First-principles data

Calculations on cubic NaMgP (space group No. 216) (using the NaMgAs cell parameters) with r2SCAN0 yield a calculated smallest direct gap of 2.915 eV. With HISS+SOC, we obtain for trigonal TiZr3SSe7 (space group No. 156) (+1% (0001) biaxial strain, out-of-plane dimension fixed) a calculated smallest direct gap of 1.133 eV. Calculations on monoclinic HfTiO4 (space group No. 11) (using the HfSnO4 cell parameters) with DD-r2SCANH yield a calculated smallest direct gap of 4.827 eV. Calculations on Sr3BiBr3 (space group Pm-3m) with HSE06 yield a calculated smallest direct gap of 2.232 eV and a hole mass (harmonic mean over directions) of 0.326 m_e. With LDA, we obtain for tetragonal Cd3S2Se (space group No. 115) a calculated smallest direct gap of 0.533 eV. When unstrained BaTiO3 (tetragonal, P4mm) is measured, the smallest direct gap is 3.13 eV (single crystal, 298 K, from k^2 extrapolation, optical absorption edge). With r²SCAN, we obtain for orthorhombic perovskite BaTiO3 ([010], [001] shear strain component = +3%) a calculated smallest direct gap of 2.987 eV. With HSE06, we obtain for monoclinic Rb2AcBiS4 (space group No. 10) (pressure: 4 GPa) a calculated smallest direct gap of 2.931 eV. With rVV10, we obtain for CsScS2 (space group P63/mmc) (-4.5% uniaxial strain along [1-100]) a calculated smallest direct gap of 2.132 eV. With LDA (VWN), we obtain for tetragonal Ca4BiSe2I (space group No. 139) (using the Ca4BiTe2I cell parameters) a calculated smallest direct gap of 1.283 eV. Calculations on trigonal GeSi2C3 (space group No. 156) with HISS yield a calculated smallest direct gap of 4.626 eV. Calculations on ZnSiN2 (space group P3m1) (at 9 GPa) with HSE06 yield a calculated smallest direct gap of 2.319 eV. With PBEsol, we obtain for tetragonal Na2TlPO4 (space group No. 121) a calculated smallest direct gap of 3.489 eV. With DD-PBE0, we obtain for orthorhombic LuGaO3 (space group No. 74) a calculated smallest direct gap of 5.726 eV. With mTASK, we obtain for NaCl-type BaTe (+1.5% (001) biaxial strain, out-of-plane dimension fixed) a calculated smallest direct gap of 3.872 eV. Calculations on monoclinic MgCdO2 (space group No. 15) with DD-RSH-CAM yield a calculated smallest direct gap of 3.367 eV. In the lab, ZrO2 (monoclinic, P21/c) at ambient pressure shows a smallest direct gap of 5.3 eV (electron energy loss spectroscopy). With HSE06, we obtain for anatase-type ZrO2 (pressure: 12 GPa) a calculated smallest direct gap of 5.923 eV. With PBE0, we obtain for rhombohedral Pb4MgS4Se (space group No. 166) a calculated smallest direct gap of 1.599 eV. With PBE0, we obtain for monoclinic InAlBAs3 (space group No. 8) a calculated smallest direct gap of 1.854 eV. With HSE06, we obtain for Li2BeSnS4 (space group I-4) (on the lattice of Li2BeSnSe4) a calculated smallest direct gap of 3.386 eV. Calculations on rhombohedral Pb3SiO6 (space group No. 148) with PBEsol yield a calculated smallest direct gap of 0.960 eV. Calculations on monoclinic Zn4S2SeTe (space group No. 6) (ε_[100] = -0.8%, uniaxial) with LDA yield a calculated smallest direct gap of 0.910 eV. Calculations on LaSc2H3At6 (space group Cm) (on the lattice of LaSc2F3At6) with HSE06+D3(BJ) yield a calculated smallest direct gap of 2.860 eV. In experiments on unstrained AlAs (F-43m), the smallest direct gap is 3.02 eV (at room temperature). Calculations on zinc-blende AlAs (space group F-43m) (+1.5% shear strain between [001] and [110]) with RS-DDH yield a calculated smallest direct gap of 2.730 eV. Calculations on orthorhombic Sc2Se2Te (space group No. 71) with evGW@r2SCAN yield a calculated smallest direct gap of 3.026 eV. Calculations on monoclinic RbBiCl3F (space group No. 8) with r²SCAN yield a calculated smallest direct gap of 3.901 eV. With evGW0@PBEsol, we obtain for Ga5Sc3N8 (space group P3m1) a calculated smallest direct gap of 3.370 eV. With LDA, we obtain for delafossite CuAlO2 (space group R-3m) a calculated smallest direct gap of 2.580 eV. Calculations on tetragonal Ag2CdSiTe4 (space group No. 121) with r2SCAN+SOC yield a calculated smallest direct gap of 0.447 eV. Calculations on rhombohedral K2PbGeBr6 (space group No. 146) (pressure: 3 GPa) with r²SCAN yield a calculated smallest direct gap of 2.256 eV. With rVV10, we obtain for rhombohedral ScZnAlO4 (space group No. 160) a calculated smallest direct gap of 3.170 eV. Calculations on cubic SnF4 (space group No. 217) (pressure: 6 GPa) with HSE06+D3 yield a calculated smallest direct gap of 4.031 eV. With GW (G0W0@HSE06), we obtain for Pb5S2Se3 (space group I4/mmm) (+3% biaxial strain in the (001) plane) a calculated smallest direct gap of 0.905 eV.